Calculated properties

MnRh2In [P4/mmm] (+2% biaxial strain in the (001) plane, other dimensions held) was studied in rMS-RPBEl, where its magnetization M equals 1.15 μB per atom. SnMo2S5Te [P3m1] was studied in SevenNet-0 (machine-learned potential) (remark: doubtful: it includes the strain energy of another functional's geometry), where its formation energy equals -0.49 eV per atom. Within PET-OMat-S (machine-learned potential), In3B2Sb5 [I-4m2] is found to have a K$_0$ of 52 GPa. Mg2Sc3MnS8 [R-3m] was studied in LDA (remark: doubtful: the smearing may have much effect on the result), where its magnetization M equals 0.29 μB per atom. Within GGA-PBEsol, Fe5GaAl2 [I4/mmm] is found to have a density of states N(E) averaged over approximately E$_F$ ± 0.4 eV of 1.035 states/eV per atom, a spin polarisation in the vicinity of the Fermi level of -28.38 % and a maximum local spin moment of 2.173 Bohr magnetons. Within GGA-PBEsol, a nanosheet of MgB$_{12}$ (magnesium dodecaboride) is found to have a formation energy of 1.03 eV per atom. InGaTeS5 [P1] was studied in HSE, where its calculated direct band gap equals 2.837 eV and its hole eff. mass (directional harmonic avg.) equals 0.788 mₑ. Within GGA-PBEsol, orthorhombic beryllium silicon nitride [Pna2$_1$, no. 33] (under biaxial strain of -0.5% in the (010) plane) is found to have an average electron effective mass of 0.47 mₑ. Within r²SCAN, chalcopyrite cadmium germanium phosphide [I-42d, no. 122] ((001) biaxial strain, ε$_∥$ = +4.5%, ε$_⊥$ = 0) is found to have a strain energy of 41.79 meV per atom and a mean in-plane stress σ$_∥$ (positive = tensile) of 6.081 GPa. Within r2SCAN+D4, C$_6$H$_4$ClNO [P2$_1$, no. 4] is found to have a V/N of 11.6 Å³ per atom. Within GGA-PBEsol, Mn14FeGa [Amm2] (remark: doubtful) is found to have a calculated bandgap energy of 0.00 eV. Co$_6$RhAg$_3$ [P3m1, no. 156] was studied in GGA-PBEsol, where its magnetization M equals 1.03 μB per atom. Within GGA-PBEsol, Al2GeO2 [I4/mmm] is found to have a formation energy of -1.53 eV per atom. ScCoGa5 [P4/mmm] was studied in r²SCAN, where its formation energy equals -0.45 eV per atom. AgFe2SbTe4 [Ama2] was studied in PBEsol+DMFT (remark: not the ground state), where its calculated bandgap energy equals 0.00 eV. Zr$_2$Sn$_3$SSe$_9$ [P3m1, no. 156] (uniaxial strain ε = -1.5% along [11-20]) was studied in r2SCAN+D3(BJ), where its V/N equals 25.4 Å³ per atom. Cu$_2$MgSiSSe$_3$ [Cm, no. 8] (under biaxial strain of +0.8% in the (001) plane) was studied in r²SCAN, where its calculated direct band gap equals 1.437 eV. SnCo$_2$Mn [Fm-3m, no. 225] was studied in r²SCAN, where its length of lattice vector a equals 5.957 Å, its density ρ equals 9.161 g/cc and its average nearest-neighbor distance equals 2.579 Å. Measurements on it find a = 5.984 Å. Within PET-OMat-S+D3(BJ) (machine-learned potential), PbGa$_2$CdAs$_4$ [I-42m, no. 121] (remark: without LO-TO splitting) is found to have a highest optical phonon frequency at Γ of 236 cm^-1. Within HISS, Hf5ZrGa2O2 [Amm2] is found to have a V/N of 16.3 Å³ per atom. FeIr2Co [Pmmn] (+2% biaxial strain in the (001) plane) was studied in SevenNet-0 (machine-learned potential), where its V/N equals 13.0 Å³ per atom. Within GGA-PBEsol, Sn$_2$Os$_3$Nb$_2$ [R3m, no. 160] (ε = -3% along [0001], all other strain components zero) is found to have a strain energy of 19.13 meV per atom and a longitudinal stress in uniaxial tension (+) or compression (−) of -11.79 GPa. Within LDA, InSeS [C2/m, no. 12] is found to have a K$_0$ of 54 GPa. Within PBEsol+D3(BJ), SnSi2O6 [C222] (P2 order with 33% unlike pairs) (remark: doubtful: it includes the strain energy of another functional's geometry) is found to have a total energy minus that of the C222 configuration in which 67% of pairs are unlike of 14.41 meV per atom.